C2H2N6 (P21/c): calculated and measured properties

Volume. Calculations give 9.35 Å³/atom with r2SCAN+rVV10. In the lab it is 9.93 Å³/atom (298 K, diffraction).